Calculated properties

Ag9In2Sb (space group #10)
functional: MACE-MPA-0 (machine-learned potential)
atomic volume: 19 Å³/atom

KTiS2 (space group #166)
functional: LDA (VWN)
D(E) averaged from about 0.2 eV below to about 0.2 eV above E_F: 0.771 states/eV per atom
mean carrier speed at the Fermi energy: 2.392 10⁵ m/s
spin polarization around the Fermi energy: 14.73 %
maximum spin magnetic moment on a single atom: 0.246 μ_B

scheelite-type KTcO4 (space group I41/a), at 9 GPa
functional: PBE
atomic volume: 14 Å³/atom
experimental value: KTcO4 (I41/a) at ambient pressure: volume 16.99 Å³/atom (diffraction)

IrPtGeSi (space group #6), (001)-plane biaxial strain: -1.5%
functional: LAK
D(E) averaged from about 0.2 eV below to about 0.2 eV above E_F: 0.136 states/eV per atom

ordered W0.5Mo0.5S2, sheet, strained +0.75% along both in-plane axes
functional: PBE
E_vac − E_CBM: 4.2 eV

ZrTi3Si8 (space group Pmm2)
functional: PET-OMAD-S (machine-learned potential)
ΔH_f: -0.7 eV/atom

Sr2ZrRuO6 (space group I4/m)
functional: LDA
magnetization M: 0.2 μB per atom

ordered In0.75Ga0.25N (space group #6), (001)-plane biaxial strain: +1.5%
functional: PBE
atomic volume: 15 Å³/atom

ordered Mg0.5Cd0.25Zn0.25O (space group #123)
functional: LDA+SOC
computed smallest valence-to-conduction band gap at the same k-point: 2.253 eV

LaYAl2O6 (space group #155)
functional: revPBE
ΔH_f: -3.3 eV/atom

PdAuSn8 (space group #21), (001)-plane biaxial strain: +1.5%
functional: PBEsol
remark: doubtful
D(E) averaged from about 0.2 eV below to about 0.2 eV above E_F: 0.441 states/eV per atom
strain energy: 2.998 meV atom⁻¹

Cr3GaB4 (space group #47), biaxially strained by +3.6% in the (001) plane, cell otherwise fixed
functional: PBEsol
remark: doubtful
distance from gallium to the closest atom in its first coordination shell: 2.263 angstrom
maximum first-shell bond length around gallium: 2.263 angstrom

TaGeSi (space group #153)
functional: PBEsol
D(E) averaged from about 0.2 eV below to about 0.2 eV above E_F: 0.356 states/eV per atom

SrAl2TiO6 (space group #123), keeping the SrAl2HfO6 lattice
functional: PBE
computed energy gap: 0.4 eV

HLuO2 (space group #31)
functional: MACE-MPA-0 (machine-learned potential)
atomic volume: 11 Å³/atom

Ag4V2O7 (space group #164)
functional: PBE+U
maximum spin magnetic moment on a single atom: 0.000 μ_B

HfZrGe2O8 (space group I-4), at 2.5 GPa
functional: PBE0@PBE
computed smallest valence-to-conduction band gap at the same k-point: 6.761 eV

SnSeO4 (space group #62)
functional: HSE06@PBE
computed smallest valence-to-conduction band gap at the same k-point: 4.163 eV

W8CoNiSi2 (space group #89), biaxially strained by -4.5% in the (001) plane, cell otherwise fixed
functional: PBEsol
D(E) averaged from about 0.4 eV below to about 0.4 eV above E_F: 0.515 states/eV per atom
strain energy: 150.9 meV atom⁻¹
⟨σ_∥⟩ (tension positive): -42.25 GPa

InBP2 (space group #160)
functional: PBEsol
atomic volume: 18 Å³/atom

Ti6ZnSn (space group #187), biaxially strained by +1% in the (11-20) plane, cell otherwise fixed
functional: HSE06
computed energy gap: 0.0 eV

ordered Mg0.5Zn0.5S0.75Se0.25 (space group #156)
functional: PBE+D3(BJ)
remark: doubtful: it includes the strain energy of another functional's geometry
ΔH_f: -1.1 eV/atom

zinc-blende ZnO
functional: revPBE
atomic volume: 13 Å³/atom
experimental value: ZnO (P63mc): volume 11.90 Å³/atom (293 K, diffraction)

LiAgTa2O6 (space group #155), biaxially strained by +3% in the (0001) plane, cell otherwise fixed
functional: HSE06@PBE
computed energy gap: 4.0 eV

Ta2O5 (space group #65), biaxially strained by +3% in the (001) plane, cell otherwise fixed
functional: PBE
remark: doubtful
m_e*: 0.43 m_0

Pb2NbSnO6 (space group Pmm2)
functional: SevenNet-0 (machine-learned potential)
atomic volume: 16 Å³/atom

NaSnS2 (space group #74)
functional: PBE
remark: doubtful: it includes the strain energy of another functional's geometry
ΔE vs. R-3m order: -1.568 meV atom⁻¹

Hf6CoBi2 (space group #189), (0001)-plane biaxial strain: +1.5%
functional: PET-OMAD-S (machine-learned potential)
strain energy: 3.473 meV atom⁻¹
⟨σ_∥⟩ (tension positive): 2.052 GPa

ZrNb4C2N3 (space group #160)
functional: PBEsol
atomic volume: 11 Å³/atom

ordered In0.5Ga0.5P (space group #156), ε = -3% along [1-100], all other strain components zero
functional: PBE
computed energy gap: 0.6 eV
experimental value: unstrained In0.5Ga0.5P (alloy, F-43m): band gap 1.9 eV (295 K)

Ca5Si3 (space group #140)
functional: LDA
ΔH_f: -0.5 eV/atom
experimental value: formation enthalpy -442 kJ/mol (give or take 0.036, at 298 K, from vapour pressures by Knudsen effusion)

TiMoCN (space group #156)
functional: PET-MAD-S 1.6 (machine-learned potential)
ΔH_f: -0.7 eV/atom